Computed values

V3TiO9 (Cc, #9) by r2SCAN+U => slope of Eg versus pressure 22.9 meV/GPa, computed slope of Eg versus the natural logarithm of volume -0.91 eV, computed change in the smallest direct energy gap per unit volumetric strain -0.67 eV, volume scaling exponent of the magnetic moment 0.14, bulk modulus (K) 39.6 GPa
HfDy2S5 (Pnma, #62) by r2SCAN (remark: 4f levels left out) => slope of Eg versus pressure -18.1 meV/GPa, computed slope of Eg versus the natural logarithm of volume 1.69 eV, computed change in the smallest direct energy gap per unit volumetric strain 1.69 eV, bulk modulus (K) 93.1 GPa
SbBO4 (I41/amd, #141) by r2SCAN => slope of Eg versus pressure 61.6 meV/GPa, computed slope of Eg versus the natural logarithm of volume -14.3 eV, computed change in the smallest direct energy gap per unit volumetric strain -13.9 eV, bulk modulus (K) 233 GPa
C20H14CdO10 (P-1, #2) by r2SCAN+rVV10 => slope of Eg versus pressure -50.2 meV/GPa, computed slope of Eg versus the natural logarithm of volume 0.91 eV, computed change in the smallest direct energy gap per unit volumetric strain 0.86 eV, bulk modulus (K) 18.1 GPa
Sc2Ba3O5Se (P4/mmm, #123) by r2SCAN => slope of Eg versus pressure 72.1 meV/GPa, computed slope of Eg versus the natural logarithm of volume -5.80 eV, computed change in the smallest direct energy gap per unit volumetric strain -3.88 eV, bulk modulus (K) 80.5 GPa
IrGaLaO6 (P-31c, #163) by r2SCAN => slope of Eg versus pressure -3.7 meV/GPa, computed slope of Eg versus the natural logarithm of volume 0.53 eV, computed change in the smallest direct energy gap per unit volumetric strain 0.24 eV, volume scaling exponent of the magnetic moment 0.08, bulk modulus (K) 142 GPa
GaLuO3 (P63cm, #185) by r2SCAN => slope of Eg versus pressure 25.3 meV/GPa, computed slope of Eg versus the natural logarithm of volume -4.62 eV, computed change in the smallest direct energy gap per unit volumetric strain -4.62 eV, bulk modulus (K) 182 GPa
garnet-type Na1.5Li1.5ScF6 by r2SCAN => slope of Eg versus pressure 30.8 meV/GPa, computed slope of Eg versus the natural logarithm of volume -1.39 eV, bulk modulus (K) 45.1 GPa
TeSe (P212121, #19) by r2SCAN+rVV10 => slope of Eg versus pressure -327 meV/GPa, computed slope of Eg versus the natural logarithm of volume 3.18 eV, computed change in the smallest direct energy gap per unit volumetric strain 2.53 eV, bulk modulus (K) 9.7 GPa
SrBiO2(NO3) (Cm) by r2SCAN => slope of Eg versus pressure -80.1 meV/GPa, computed slope of Eg versus the natural logarithm of volume 3.75 eV, computed change in the smallest direct energy gap per unit volumetric strain 3.29 eV, bulk modulus (K) 46.9 GPa
Ba3Si2 (P43212, #96) by r2SCAN => slope of Eg versus pressure 10.9 meV/GPa, computed slope of Eg versus the natural logarithm of volume -0.35 eV, computed change in the smallest direct energy gap per unit volumetric strain -1.16 eV, bulk modulus (K) 32.3 GPa
Sn2Na6S7 (C2/c, #15) by r2SCAN => slope of Eg versus pressure 28.8 meV/GPa, computed slope of Eg versus the natural logarithm of volume -0.70 eV, computed change in the smallest direct energy gap per unit volumetric strain -0.70 eV, bulk modulus (K) 24.4 GPa
calcio-olivine (Ca2SiO4) by r2SCAN => slope of Eg versus pressure 38.8 meV/GPa, computed slope of Eg versus the natural logarithm of volume -3.78 eV, computed change in the smallest direct energy gap per unit volumetric strain -3.87 eV, bulk modulus (K) 97.5 GPa; vs lab value: Ca2SiO4 (P21/c): bulk modulus 103 GPa (powder)
C32H20N4 (P-1, #2) by r2SCAN+rVV10 => slope of Eg versus pressure -207 meV/GPa, computed slope of Eg versus the natural logarithm of volume 2.25 eV, computed change in the smallest direct energy gap per unit volumetric strain 1.37 eV, bulk modulus (K) 10.9 GPa
Ti2LaCaO6 (Pc, #7) by r2SCAN+U => slope of Eg versus pressure -23.6 meV/GPa, computed slope of Eg versus the natural logarithm of volume 4.25 eV, computed change in the smallest direct energy gap per unit volumetric strain 2.16 eV, volume scaling exponent of the magnetic moment 0.06, bulk modulus (K) 180 GPa
BiMg3N (Pm-3m, #221) by r2SCAN => slope of Eg versus pressure 30.3 meV/GPa, computed slope of Eg versus the natural logarithm of volume -2.45 eV, bulk modulus (K) 80.8 GPa
NiZrF6 (Fm-3m) by r2SCAN+U => slope of Eg versus pressure 17.8 meV/GPa, computed slope of Eg versus the natural logarithm of volume -1.65 eV, computed change in the smallest direct energy gap per unit volumetric strain -1.65 eV, volume scaling exponent of the magnetic moment -0.02, bulk modulus (K) 92.8 GPa
LaLuO3 (R-3) by r2SCAN => slope of Eg versus pressure 0.0 meV/GPa, computed slope of Eg versus the natural logarithm of volume 0.00 eV, bulk modulus (K) 126 GPa
C10H12CuN2O8S2 (P21/c, #14) by r2SCAN+rVV10 => slope of Eg versus pressure -8.9 meV/GPa, computed slope of Eg versus the natural logarithm of volume 0.18 eV, computed change in the smallest direct energy gap per unit volumetric strain 0.40 eV, bulk modulus (K) 19.8 GPa
C14H16FeN2O6 (P21/c, #14) by r2SCAN+rVV10 => slope of Eg versus pressure -29.4 meV/GPa, computed slope of Eg versus the natural logarithm of volume 0.55 eV, computed change in the smallest direct energy gap per unit volumetric strain 0.23 eV, volume scaling exponent of the magnetic moment -0.04, bulk modulus (K) 18.8 GPa
ZnMnO2 (Pna21) by r2SCAN+U => slope of Eg versus pressure 3.0 meV/GPa, computed slope of Eg versus the natural logarithm of volume -0.40 eV, computed change in the smallest direct energy gap per unit volumetric strain -0.58 eV, volume scaling exponent of the magnetic moment 0.14, bulk modulus (K) 134 GPa
scheelite-type MoCaO4 (I41/a, #88) by r2SCAN => slope of Eg versus pressure -8.3 meV/GPa, computed slope of Eg versus the natural logarithm of volume 0.69 eV, computed change in the smallest direct energy gap per unit volumetric strain 0.69 eV, bulk modulus (K) 84.1 GPa; vs lab value: bulk modulus 83 GPa
C10H8AgClN2 (C2/c, #15) by r2SCAN+rVV10 => slope of Eg versus pressure -127 meV/GPa, computed slope of Eg versus the natural logarithm of volume 2.26 eV, computed change in the smallest direct energy gap per unit volumetric strain 2.27 eV, bulk modulus (K) 17.8 GPa
C4H13Cl2N5O2 (C2/c, #15) by r2SCAN+rVV10 => slope of Eg versus pressure -53.9 meV/GPa, computed slope of Eg versus the natural logarithm of volume 0.76 eV, computed change in the smallest direct energy gap per unit volumetric strain 0.52 eV, bulk modulus (K) 14.2 GPa
YSe2 (P21/c, #14) by r2SCAN => slope of Eg versus pressure -62.1 meV/GPa, computed slope of Eg versus the natural logarithm of volume 4.59 eV, computed change in the smallest direct energy gap per unit volumetric strain 2.82 eV, bulk modulus (K) 74.0 GPa
MgGeB2O6 (R-3, #148) by r2SCAN => slope of Eg versus pressure 28.0 meV/GPa, computed slope of Eg versus the natural logarithm of volume -4.49 eV, computed change in the smallest direct energy gap per unit volumetric strain -9.04 eV, bulk modulus (K) 161 GPa
Cs3Re2OCl10 (I4/mmm) by r2SCAN+rVV10 => slope of Eg versus pressure -25.2 meV/GPa, computed slope of Eg versus the natural logarithm of volume 0.46 eV, computed change in the smallest direct energy gap per unit volumetric strain 0.45 eV, volume scaling exponent of the magnetic moment 0.15, bulk modulus (K) 18.1 GPa
MgGa2Te3Se (P1) by r2SCAN+rVV10 => slope of Eg versus pressure -70.6 meV/GPa, computed slope of Eg versus the natural logarithm of volume 2.35 eV, computed change in the smallest direct energy gap per unit volumetric strain -2.75 eV, bulk modulus (K) 33.3 GPa
Nb2Fe4O9 (Cc, #9) by r2SCAN+U => slope of Eg versus pressure -14.0 meV/GPa, computed slope of Eg versus the natural logarithm of volume 2.30 eV, computed change in the smallest direct energy gap per unit volumetric strain 2.57 eV, volume scaling exponent of the magnetic moment 0.09, bulk modulus (K) 164 GPa; vs lab value: Nb2Fe4O9 (trigonal, corundum-derived, P-3c1): bulk modulus 155 GPa (powder, 300 K, high-pressure XRD equation of state)
Rb3VO8C (Cm, #8) by r2SCAN => slope of Eg versus pressure 19.7 meV/GPa, computed slope of Eg versus the natural logarithm of volume -0.56 eV, computed change in the smallest direct energy gap per unit volumetric strain -0.78 eV, bulk modulus (K) 28.3 GPa
MoCaN2 (P63/mmc, #194) by r2SCAN => slope of Eg versus pressure 7.8 meV/GPa, computed slope of Eg versus the natural logarithm of volume -1.83 eV, computed change in the smallest direct energy gap per unit volumetric strain 0.32 eV, bulk modulus (K) 234 GPa
Bi2MgS4 (R-3m) by r2SCAN+rVV10 => slope of Eg versus pressure -117 meV/GPa, computed slope of Eg versus the natural logarithm of volume 4.18 eV, computed change in the smallest direct energy gap per unit volumetric strain 4.18 eV, bulk modulus (K) 35.7 GPa